{"compound": "cubic ZnSe", "method": "r²SCANh", "remark": "of the electrons alone, at long wavelengths", "index of refraction": 2.46, "double refraction": 0.000, "observed": "refractive index = 2.61 (at 600 nm)"}
{"compound": "santarosaite (CuB2O4)", "system": "crystal structure from r2SCAN with D4 dispersion", "method": "HSE06", "remark": "on the structure from r²SCAN+D4, of the electrons alone, at long wavelengths", "index of refraction": 1.77, "double refraction": 0.0236, "observed": "refractive index = 1.75 (at 589 nm), size of the birefringence = 0.0031 (at 800 nm, 293 K, static birefringence at the 1.55 eV probe energy)"}
{"compound": "orthorhombic GdAlO3", "method": "PBE", "remark": "of the electrons alone, at long wavelengths", "index of refraction": 2.12, "double refraction": 0.0326}
{"compound": "BeTe", "space_group": "F-43m, #216", "method": "LDA", "remark": "of the electrons alone, at long wavelengths", "index of refraction": 2.74, "double refraction": 0.000, "observed": "refractive index = 2.65 (at 589 nm)"}
{"compound": "Cu3CdTi4O12", "space_group": "Im-3, #204", "method": "BLYP", "remark": "of the electrons alone, at long wavelengths", "index of refraction": 3.28, "double refraction": 0.000}
{"compound": "B4C", "space_group": "Cm, #8", "method": "HSEsol", "remark": "of the electrons alone, at long wavelengths", "index of refraction": 2.56, "double refraction": 0.0323, "observed": "B4C (trigonal, R-3m): refractive index = 3.231 (at 589 nm)"}
{"compound": "InI", "space_group": "Cmcm", "method": "r²SCAN+D3", "remark": "of the electrons alone, at long wavelengths", "index of refraction": 2.98, "double refraction": 0.249}
{"compound": "baghdadite (Ca3ZrSi2O9)", "method": "HSEsol", "remark": "of the electrons alone, at long wavelengths", "index of refraction": 1.74, "double refraction": 0.0256, "observed": "refractive index = 1.67 (baghdadite, single crystal, at 589 nm, greatest principal value, natural, about 11% Ti on Zr site)"}
{"compound": "BiMn2O5", "space_group": "Pbam", "system": "on the r2SCAN+U structure", "method": "HSE06", "remark": "on the structure from r²SCAN+U, of the electrons alone, at long wavelengths", "index of refraction": 2.55, "double refraction": 0.287}
{"compound": "rutile MnF2", "space_group": "P42/mnm, #136", "method": "HSEsol", "remark": "of the electrons alone, at long wavelengths", "index of refraction": 1.53, "double refraction": 0.0265, "observed": "refractive index = 1.476 (rutile, single crystal), size of the birefringence = 0.029 (at 632 nm)"}
{"compound": "Ba2TiGe2O8", "space_group": "Cmm2, #35", "method": "B3LYP", "remark": "of the electrons alone, at long wavelengths", "index of refraction": 1.75, "double refraction": 0.0208}
{"compound": "Ba3V4O13", "space_group": "C2/c", "method": "PBEsol", "remark": "of the electrons alone, at long wavelengths", "index of refraction": 1.89, "double refraction": 0.0596}
{"compound": "diamond-cubic Ge", "system": "crystal structure from r2SCAN with D4 dispersion", "method": "r2SCAN", "remark": "of the electrons alone, at long wavelengths", "index of refraction": 4.12, "double refraction": 0.000, "observed": "refractive index = 4.1016 (at 2058.1 nm, 300 K)"}
{"compound": "MnWO4", "space_group": "P2/c, #13", "method": "PBE0", "remark": "of the electrons alone, at long wavelengths", "index of refraction": 2.13, "double refraction": 0.142, "observed": "refractive index = 2.22 (huebnerite, at 589 nm), size of the birefringence = 0.13 (hübnerite, single crystal, at 589 nm)"}
{"compound": "orthorhombic GdScO3", "method": "PBE+D3", "remark": "of the electrons alone, at long wavelengths", "index of refraction": 2.23, "double refraction": 0.0614, "observed": "GdScO3 (Pnma): refractive index = 2.17 (film, ellipsometry at 400 nm)"}
{"compound": "TlCl", "space_group": "Pm-3m", "method": "r²SCAN+D3", "remark": "D3 may have made this false; of the electrons alone, at long wavelengths", "index of refraction": 2.25, "double refraction": 0.000, "observed": "refractive index = 2.223 (at 650 nm, 298 K)"}
{"compound": "zinc-blende BP", "space_group": "F-43m, #216", "method": "B3LYP", "remark": "of the electrons alone, at long wavelengths", "index of refraction": 2.85, "double refraction": 0.000, "observed": "refractive index = 3.34 (at 458 nm, 298 K, Brewster angle)"}
{"compound": "SmPO4", "space_group": "P21/c, #14", "method": "revPBE+D3", "remark": "of the electrons alone, at long wavelengths", "index of refraction": 1.87, "double refraction": 0.0742}
{"compound": "cubic perovskite LiBaF3", "method": "LDA", "remark": "of the electrons alone, at long wavelengths", "index of refraction": 1.65, "double refraction": 0.000, "observed": "refractive index = 1.5 (at 589 nm)"}
{"compound": "Ba3MgTa2O9", "space_group": "P-3m1", "method": "LDA", "remark": "of the electrons alone, at long wavelengths", "index of refraction": 2.16, "double refraction": 0.0247}
{"compound": "PbO", "space_group": "P4/nmm, #129", "method": "PBE", "remark": "of the electrons alone, at long wavelengths", "index of refraction": 2.36, "double refraction": 0.105, "observed": "refractive index = 2.665 (litharge), size of the birefringence = 0.13 (litharge, at 671 nm, ordinary minus extraordinary index, Li light)"}
{"compound": "cubic CaF2", "method": "revPBE", "remark": "of the electrons alone, at long wavelengths", "index of refraction": 1.49, "double refraction": 0.000, "observed": "refractive index = 1.43 (fluorite, at 1000 nm); CaF2 (Fm-3m): size of the birefringence = 0.0025 (evaporated film, from columnar microstructure, optic axis normal to film)"}
{"compound": "α-ZnMoO4", "method": "BLYP", "remark": "of the electrons alone, at long wavelengths", "index of refraction": 1.88, "double refraction": 0.0920}
{"compound": "brown phase BaNd2CuO5", "method": "HSE06", "remark": "of the electrons alone, at long wavelengths", "index of refraction": 2.11, "double refraction": 0.0254}
{"compound": "hedenbergite (CaFeSi2O6)", "method": "PBE+D3", "remark": "of the electrons alone, at long wavelengths", "index of refraction": 3.87, "double refraction": 4.22, "observed": "refractive index = 1.73 (hedenbergite (clinopyroxene), at 589 nm, anisotropic crystal), size of the birefringence = 0.027 (hedenbergite, at 589 nm)"}
{"compound": "cubic AlAs", "method": "r2SCAN", "remark": "of the electrons alone, at long wavelengths", "index of refraction": 2.85, "observed": "refractive index = 3.1 (at 676.6 nm)"}
{"compound": "EuWO4", "space_group": "I41/a", "method": "PBEsol+U", "remark": "of the electrons alone, at long wavelengths, on the crystal relaxed again in that", "index of refraction": 1.98, "double refraction": 0.00295}
{"compound": "rutile ZnF2", "space_group": "P42/mnm, #136", "method": "HSE06+D3", "remark": "of the electrons alone, at long wavelengths", "index of refraction": 1.52, "double refraction": 0.0312, "observed": "refractive index = 1.497 (rutile, single crystal)"}
{"compound": "orthorhombic TbMnO3", "method": "PBE0", "remark": "of the electrons alone, at long wavelengths", "index of refraction": 2.18, "double refraction": 0.0854}
{"compound": "Bi2Mo2O9", "space_group": "P21/c, #14", "method": "revPBE+D3", "remark": "D3 may have made this false; of the electrons alone, at long wavelengths", "index of refraction": 2.31, "double refraction": 0.0524}
{"compound": "perovskite RbMnF3", "system": "structure optimized with r2SCAN+U", "method": "r²SCAN+U with independent particles and HSE06's gap, at long wavelengths", "index of refraction": 1.51, "double refraction": 0.000, "observed": "refractive index = 1.478 (at 589 nm)"}
{"compound": "LiBa4Ta3O12", "space_group": "P63mc", "method": "HSE06", "remark": "of the electrons alone, at long wavelengths", "index of refraction": 2.03, "double refraction": 0.0587}